DFT results

According to vdW-DF-cx, Ge1 Hf1 O8 Ti1 Zr1 (P222, orthorhombic) (remark: doubtful) has an electron effective mass of 2.27 m_e.
According to LDA, the (0 1 0) surface of I1 Ni2 P1 (Cm, monoclinic) (5.6 Å thick layer) (remark: doubtful: it includes the strain energy of another functional's geometry) has a surface energy σ of 0.9 J/m2.
At the r²SCAN level, a neutral Ti-on-Mo antisite in TiMoC (P3m1) (27-atom cell) shows a density of states within about 0.4 eV of the Fermi energy of 0.534 states/eV per atom.
At the PET-OMAD-S (machine-learned potential) level, the (0001) surface of W-Pb compound WPb2 (P6222, hexagonal) (10.2 Å thick layer) shows a surface energy σ of 0.5 J/m2.
According to HSE, a neutral O vacancy (next to 2 W) in HfWO5 (C2) (28-atom cell) has a calculated widest band gap in the vicinity of the Fermi level of 1.972 eV, a calculated HOMO-LUMO energy gap ΔE_HL of 1.220 eV, a total spin moment m_s of the cell of 2 Bohr magnetons and a maximum site-projected spin moment of 0.844 Bohr magnetons.
According to GGA-PBEsol, A15 trimolybdenum silicide has a density of states within about 0.4 eV of the Fermi energy of 0.505 states/eV per atom.
At the rev-vdW-DF2 level, ordered W0.5Mo0.5O3 (Pm, monoclinic) (remark: doubtful) shows an electron effective mass of 0.74 m_e.
According to GGA-PBE, a neutral Al vacancy (next to 4 As) in Al3As2Sb (I-4m2) (54-atom cell) (remark: doubtful) has a total spin moment m_s of the cell of 0.231 Bohr magnetons and a maximum site-projected spin moment of 0.015 Bohr magnetons.
At the rSCAN level, a neutral Sb vacancy defect (Vac_Sb) in indium antimonide-I (calculated in a cell of 32 atoms) shows a calculated widest band gap in the vicinity of the Fermi level of 0.272 eV and a calculated HOMO-LUMO energy gap ΔE_HL of 0.000 eV. As measured, undoped InSb (zinc blende, F-43m) has a band gap of 0.24 eV.
According to PET-MAD-S 1.6 (machine-learned potential), ordered PbTe0.25Se0.75 (R3m, rhombohedral) has an elastic stiffness coefficient c44 of 13.09 GPa, a Voigt-Reuss-Hill Poisson ratio ν_VRH of 0.285, a longitudinal sound velocity v_l (polycrystalline) of 2.113 km/s, an isotropic aggregate V_S of 1.158 km/s and an elastic-constant Debye temperature T_D of 121.3 K.
According to r2SCAN+rVV10, the Co-Ag compound Co3Ag (Pm-3m, cubic) (remark: doubtful: it includes the strain energy of another functional's geometry) has a mixing enthalpy (reference states: Ag and Co, both in space group Fm-3m) of 331.5 meV atom⁻¹.
According to GGA-PBEsol, a (001) film of hafnium carbide (HfC) (film thickness ~9 Å) has a workfunction of 4.1 eV.
According to PBEsol+D3(BJ), the (1 0 0) surface of rubidium gold sulfide RbAuS (Cmcm, orthorhombic) (6.6 Å thick layer) has a surface energy σ of 0.5 J/m2.
At the SevenNet-l3i5+D3(BJ) (machine-learned potential) level, ordered In0.5Ga0.5Se (Pm, monoclinic) shows a lowest optical-branch frequency at the BZ center (negative for an imaginary mode) of 33.75 cm^-1.
According to LDA, the (100) surface of Ru3Co4 (C2/m) (4.1 Å film) has a mean NN distance of 2.351 Å, a film thickness (nucleus to nucleus) of 3.160 Å and a shortest interatomic distance of 2.333 Å.
At the PBE+D3(BJ) level, a sheet of Hf1 S3 Se1 Zr1 (Pm, monoclinic) (1-layer) shows a CBM depth below vacuum of 5.2 eV.
At the r²SCAN level, a neutral Sc vacancy defect (Vac_Sc) (site 1 of 2) in yttrium scandium nitride YSc2N3 (C2/m, monoclinic) (calculated in a cell of 24 atoms) shows a mean outward NN displacement Δr around the defect of 0.146 Å and a largest atomic shift in the host crystal of 0.164 Å.
According to GGA-PBEsol, MnP-type palladium monogermanide (Pnma, orthorhombic) has a cell volume per atom of 16 Å³ per atom. When it is measured, the volume is 15.75 Å³/atom (diffraction).
According to GGA-PBEsol, a sheet of ordered GeTe0.75S0.25 (remark: doubtful: it includes the strain energy of another functional's geometry) has a mixing enthalpy ΔH_mix with respect to GeS and GeTe in the same 2D structure of 17.34 meV atom⁻¹.
At the GGA-PBEsol level, the hafnium zirconium titanium oxide HfZrTi2O8 (I-4, tetragonal) shows a static k value of 32.
According to GGA-PBEsol, CuP2 (P21/c) (remark: doubtful: it includes the strain energy of another functional's geometry) has a heat of formation of -0.1 eV/atom. In the lab, it shows a formation enthalpy of -121 kJ/mol (298 K).
At the rSCAN level, a neutral Te vacancy defect (Vac_Te) (next to 3 Pb and 3 Sn) in lead cadmium tin telluride PbCdSnTe3 (P3m1, trigonal) (24-atom supercell, referenced to the pure elements) (remark: doubtful: it includes the strain energy of another functional's geometry) shows a formation energy E_f of 2.1 eV.
At the r2SCAN+rVV10 level, the (0 1 0) surface of platinum nickel silicide Pt3NiSi4 (P21/m, monoclinic) (8.8 Å thick layer) (remark: doubtful: it includes the strain energy of another functional's geometry) shows a surface energy σ of 1.9 J/m2.
According to EAM (force field), the (11-20) surface of iron platinum (FePt) (R-3m, rhombohedral) (9.4 Å thick layer) has a surface energy σ of 2.8 J/m2.